formula & space group & system & theory & remark & result & lab value \\
\hline
rhombohedral GaScN$_2$ & #166 & - & GW (G₀W₀@PBE) & - & calculated E$_g$ 2.6 eV & - \\
hexagonal trisodium phosphide & - & +2% (0001) biaxial strain & DFT-r2SCAN & - & frequency of the lowest Γ-point optical mode (negative values denote imaginary frequencies) 73.46 cm^-1 & - \\
trigonal CuAgIrRh & #156 & - & DFT-r2SCAN & without LO-TO splitting & highest Γ-point phonon frequency 236 cm^-1 & - \\
CuAu-I AlGaAs$_2$ & - & - & DFT-PBE & doubtful & average electron effective mass 0.08 m₀ & - \\
δ′-LiAl3 & Pm-3m & - & DFT-PBE & - & cell volume per atom 16 Å3/atom & - \\
CsCl-type TlY & #221 & - & DFT-PBEsol & - & bulk modulus B 61 GPa & - \\
rock-salt barium monoselenide & - & external pressure of 1 GPa & HSE06@PBE & - & calculated direct band gap 2.889 eV & BaSe (NaCl structure, Fm-3m) at ambient pressure: smallest direct gap 3.66 eV (2 K, at X) \\
cubic aluminium arsenide & - & +1% (111) biaxial strain & MS2 & - & directionally averaged hole effective mass (harmonic mean) 0.283 m₀; strain energy 2.453 meV/atom; mean in-plane stress (negative in compression) 1.683 GPa & - \\
rutile-type ruthenium oxide & - & +1% (001) biaxial strain & DFT-r2SCAN & - & cell volume per atom 11 Å3/atom & unstrained RuO2 (P42/mnm): volume 10.45 Å³/atom (diffraction) \\
alpha-aluminium hydride & - & external pressure of 6 GPa & DFT (LDA) & - & cell volume per atom 7 Å3/atom & AlH3 (Pnnm) at ambient pressure: volume 9.52 Å³/atom (293 K, diffraction) \\
cubic Mo$_2$WRu & #225 & - & DFT (LDA) & - & cell volume per atom 15 Å3/atom & - \\
purple plague (gold dialuminide) & #225 & -1% (001) biaxial strain & DFT-r2SCAN & - & electrical resistivity at 300 K 6 μΩ·cm & unstrained AuAl2 (Fm-3m): resistivity 8 μΩ cm \\